Calculated properties

formula; symmetry; theory; volume [Å^3/atom]; experiment
C4H3BrO4; P-1; r2SCAN+rVV10; 11.4; volume 12.33 Å³/atom (299 K, diffraction)
CsFeBP3O11; Pnma; r2SCAN+U; 13.8; volume 13.38 Å³/atom (293 K, diffraction)
YIr2GeSi; P4/nmm; r²SCAN; 17.1; -
YCuZn2; Cmcm; r²SCAN; 17.2; -
Pd6Zn5Al; Immm; r²SCAN; 14.0; -
BaMoSbO6; P312; r2SCAN+U; 15.7; -
CaSn2Sb2; Cmcm; r2SCAN+rVV10; 28.1; -
Ba2IrAl2; R-3m; r²SCAN; 32.0; -
PtTi3N2; P63/mmc; r²SCAN; 11.6; -
MnHf(SO4)3; R3c; r2SCAN+U; 15.2; -
Pd2TiIn; P63/mmc; r²SCAN; 17.3; -
Cs2PtI6; Fm-3m; r2SCAN+rVV10; 40.4; volume 38.59 Å³/atom (diffraction)
La2AuZn7; P-4m2; r²SCAN; 19.7; -
Ca2(O2)F5; Cmmm; r²SCAN; 15.5; -
RbVCl6; C2/m; r2SCAN+rVV10; 27.7; -
Ba2MgZrS5; Cmc21; r2SCAN+rVV10; 25.3; -